DFT results

Crystal	Symmetry	Case	experimental value	Method	Calculated band gap [eV]
tetragonal Ga3P2Sb	I-4m2, tetragonal	+2.4% biaxial strain in the (001) plane	Ga3P2Sb (alloy, F-43m): band gap = 1.7 eV (film, spectroscopic ellipsometry)	HSE03	0.96
La2Co4ZnGe3	P-4m2	-	-	AM05	0.00
C4O6	P21/c	at 2 GPa	-	HSE06+D3(BJ)	5.26
monoclinic ordered Cs0.2K0.4Rb0.4F	C2/m, monoclinic	-1% uniaxial strain along [001]	-	revPBE0	8.69
1T-TaTe2	P-3m1, trigonal	-	TaTe2 (C2/m): band gap = 0 eV (metallic, no gap)	r2SCAN+SOC	0.00
perovskite ZnKF3	Pm-3m, cubic	-	-	DD-RSH-CAM	10.52
rhombohedral ordered Ga0.25Al0.75N	R-3m, rhombohedral	-	Ga0.25Al0.75N (alloy, wurtzite, P63mc): band gap = 5.25 eV (film, 300 K, deep-UV photoluminescence)	DFT (LDA)	3.01
orthorhombic CuNiRhZr	Pmmm, orthorhombic	-	-	hybrid DFT (HSE06)	0.00
La2InGa3Al4	Amm2	+1.6% uniaxial strain along [001], other dimensions held	-	DFT (PBEsol)	0.00
orthorhombic MoLaN3	Pmc21, orthorhombic	+1.6% uniaxial strain along [010]	-	DFT (LDA)	0.94
rhombohedral MgPbSSe	R3m, rhombohedral	-	-	hybrid DFT (HSE06)	1.29
hexagonal NbS	P-6m2, hexagonal	-1% biaxial strain in the (10-10) plane	-	hybrid DFT (HSE06)	0.00
tetragonal CuPtHfSi2	I-4m2, tetragonal	-	-	hybrid DFT (HSE06)	0.00
tetragonal MgS	P42/mnm, tetragonal	-	-	hybrid DFT (HSE06)	4.45
tetragonal Ga2MgSiN4	I-42m, tetragonal	+1.5% biaxial strain in the (001) plane	-	hybrid DFT (HSE06)	4.06
cubic LiK2Sb	F-43m, cubic	-	-	optB88-vdW	1.20
CdZn3STe3	R3m	-	-	hybrid DFT (HSE06)	1.74
MgAl2TiO6	R3	-3.6% uniaxial strain along [0001]	-	GW (G0W0 from HSE06)	6.23
orthorhombic AlZr3	Pmmn, orthorhombic	-	AlZr3 (Pm-3m): band gap = 0 eV (a metal, no gap)	HSEsol	0.00
GeSnS3Te	P3m1	-0.5% biaxial strain in the (0001) plane	-	rev-vdW-DF2	0.00
orthorhombic ordered Hf0.5Ti0.5NiW	Imm2, orthorhombic	-	-	HSE12s	0.00
trigonal PbSn2Si	P3m1, trigonal	-	-	DFT (r2SCAN)	0.00
tetragonal ScAg2BO4	I-4, tetragonal	+3.6% shear strain between [100] and [001]	-	hybrid DFT (HSE06)	2.36
tetragonal Al2GaBN4	I-42m, tetragonal	at 3 GPa	-	LC-ωPBE	9.51
hexagonal KAs4O6Br	P6/mmm, hexagonal	-	-	DFT (PBEsol)	2.97
monoclinic ordered Sr2Cd0.5Hg0.5As2	Cm, monoclinic	-1% biaxial strain in the (001) plane	-	DD-RSH-CAM+SOC	0.90
Hg6S5Se	P31m	-	-	HSE12	0.67
tetragonal SrPt2SiAl	I-4m2, tetragonal	on the lattice of SrPt2GaAl	-	hybrid DFT (HSE06)	0.00
orthorhombic NiSc2As	Amm2, orthorhombic	-3% biaxial strain in the (001) plane	-	SCAN+rVV10	0.00
tetragonal ordered LaRuSi0.75Ge0.25	I4mm, tetragonal	at 0.5 GPa	-	rev-vdW-DF2	0.00
HfAgPtZn	I-4m2	-	-	hybrid DFT (HSE06)	0.00
tetragonal AlSc3	I4/mmm, tetragonal	-	-	OFR2	0.00